Computed values

Within PBE, Na6GeSe in P-6m2, no. 187 is found to have a theoretical band gap of 0.00 eV.

LiAgCl2 in Pmn21 was studied in PBEsol, where its reciprocal of the direction-averaged inverse hole effective mass equals 1.843 m0.

Mn2ZrTiO6 in R3, no. 146 was studied in SevenNet-l3i5 (machine-learned potential) (remark: not the ground state; without LO-TO splitting), where its highest-frequency Γ mode without LO–TO splitting equals 631 cm-1.

FeCoAl2As2 in R-3m, no. 166 was studied in MACE-MPA-0 (machine-learned potential) (remark: without LO-TO splitting), where its highest-frequency Γ mode without LO–TO splitting equals 258 cm-1.

Within SevenNet-0 (machine-learned potential), ScTiN2 in P4/mmm, no. 123 is found to have an E_f of -1.87 eV per atom.

Within PBE, Nb2Ti3N5 in Immm, no. 71 is found to have a density of states N(E) averaged over approximately EF ± 0.2 eV of 0.449 states/eV per atom.

Ag2ReMoO6 in R-3 was studied in PBE+U, where its density of states N(E) averaged over approximately EF ± 0.2 eV equals 0.286 states/eV per atom.

2H-SiC (uniaxial [11-20] strain of -2.25%) was studied in rev-vdW-DF2, where its reciprocal of the direction-averaged inverse hole effective mass equals 0.690 m0, its strain energy per atom equals 8.211 meV/atom and its σ (uniaxial, tension positive) equals -11.34 GPa. As measured, unstrained SiC (alpha, wurtzite, P63mc) has a hole mass of 1 m_e (300 K).

Ga2PAs in P-4m2, no. 115 was studied in revTPSS, where its theoretical direct band gap equals 1.290 eV. In the lab, GaP0.5As0.5 (alloy, F-43m) shows a smallest direct gap of 2.04 eV (polycrystal, 1e+17 carriers per cm³, 300 K, electroreflectance).

ZrHfSiO6 in P222_1, no. 17 (P2221 ordered phase, 0% dissimilar pairs) was studied in HSE06 (remark: doubtful: it includes the strain energy of another functional's geometry), where its energy relative to the P2 ordering equals 0.098 meV/atom.

rhombohedral BiFeO3 in R3c, no. 161 was studied in PBE, where its volume per atom equals 12.8 Å³ per atom. When it is measured, the volume is 12.46 Å³/atom (298 K, diffraction).

Within r²SCAN+rVV10, wurtzite ZnO in P63mc is found to have a GH of 40.16 GPa, a VRH Young's modulus of 110.9 GPa, a ΔE relative to the ZB phase of -8.58 meV/atom, a Poisson's ratio (Voigt–Reuss–Hill average) of 0.380 and a longitudinal sound velocity vl (polycrystalline) of 5.998 km s⁻¹. Measurements on it find a shear modulus of 44.2 GPa (zincite, polycrystal, 298 K, 99% dense, ultrasonic interferometry), a Young's modulus of 120 GPa (303 K), a Poisson's ratio of 0.36 (polycrystal, 298 K) and a longitudinal speed of sound of 6400 m/s (hexagonal, point group 6mm, single crystal, extensional mode).

Within PBE, Mg2Pb in Fm-3m (-1.5% biaxial strain in the (001) plane) is found to have a volume per atom of 27.1 Å³ per atom. Measurements on unstrained Mg2Pb (Fm-3m) find a volume of 26.38 Å³/atom (293 K, diffraction).

Within PBE, Sr2PdO3 in Immm, no. 71 (-1.5% isotropic strain within the (100) plane) (remark: without LO-TO splitting) is found to have a highest-frequency Γ mode without LO–TO splitting of 657 cm-1.

Within r²SCAN, SnAlAsSe in P4/mmm is found to have an E_f of -0.23 eV per atom.

TaW3Mo2N6 in P3m1 (-0.8% biaxial strain in the (0001) plane) was studied in PBEsol, where its density of states N(E) averaged over approximately EF ± 0.4 eV equals 0.479 states/eV per atom, its strain energy per atom equals 2.999 meV/atom and its mean in-plane stress (negative in compression) equals -5.789 GPa.

Within r²SCAN+SOC, Au2CuSn3 in P-3m1 is found to have a theoretical band gap of 0.00 eV.

MgZnO2 in Pmn21 (+0.5% biaxial strain in the (001) plane) was studied in rigid-ion Morse (force field), where its strain energy per atom equals 0.118 meV/atom and its mean in-plane stress (negative in compression) equals 0.327 GPa.

In3AsSb2 in Imm2 (+0.75% uniaxial strain along [100]) was studied in PBE, where its longest center-to-vertex distance in the In coordination polyhedron equals 2.874 Å and its mean lateral strain ε_lat equals -0.217 %.

LaLuAl2O6 in R32, no. 155 was studied in PBE, where its conduction-band effective mass equals 1.77 m0.

Within PBE, WMoS4 in Cm, no. 8 (-3.6% isotropic strain within the (100) plane) is found to have a reciprocal of the direction-averaged inverse hole effective mass of 0.913 m0.

Within LDA, TaMo7 in C2/m, no. 12 (under 16 GPa pressure) is found to have a theoretical band gap of 0.00 eV.

Within PBEsol, BiNbO4 in Cmmm, no. 65 is found to have an E_f of -2.07 eV per atom.

A 2D sheet of ReMoO6 (at the lattice parameters of WMoO6) was studied in LDA, where its density of states N(E) averaged over approximately EF ± 0.2 eV equals 0.189 states/eV per atom.

SrPbTi2O6 in I4mm was studied in PBE, where its static εr equals 94.5. In the lab, SrPbTi2O6 (alloy, P4mm) shows a static permittivity of 813 (298 K, dielectric measurement at 100 Hz).

Within vdW-DF-C09, SnBr2 in Pnma, no. 62 (-3.6% isotropic strain within the (001) plane) is found to have a volume per atom of 28.9 Å³ per atom.

Fe5Ni3 in C222 (-1% biaxial strain in the (001) plane) was studied in PBEsol, where its density of states N(E) averaged over approximately EF ± 0.2 eV equals 0.955 states/eV per atom, its spin polarisation of the electronic states near the Fermi level equals -36.87 %, its largest on-site spin moment equals 2.517 μ_B, its strain energy per atom equals 2.950 meV/atom and its mean in-plane stress (negative in compression) equals -3.845 GPa.

HfZr3O8 in P-4m2 (+3.6% shear strain between [110] and [001]) was studied in PBEsol (remark: doubtful), where its reciprocal of the direction-averaged inverse hole effective mass equals 1.652 m0.

TiSnSi2O8 in Pmmm, no. 47 was studied in MACE-MPA-0 (machine-learned potential), where its frequency of the lowest Γ-point optical mode (negative values denote imaginary frequencies) equals -134.4 cm-1.

Zn4SSeTe2 in Cm, no. 8 was studied in PBEsol, where its theoretical band gap equals 0.39 eV.

CdHgSSe in R3m, no. 160 was studied in MACE-MPA-0 (machine-learned potential), where its frequency of the lowest Γ-point optical mode (negative values denote imaginary frequencies) equals 26.24 cm-1.

A 2D sheet of Pt2SSe3 (under an in-plane biaxial strain of +1.2%) was studied in PBE (remark: doubtful), where its electron affinity (EA) equals 4.66 eV.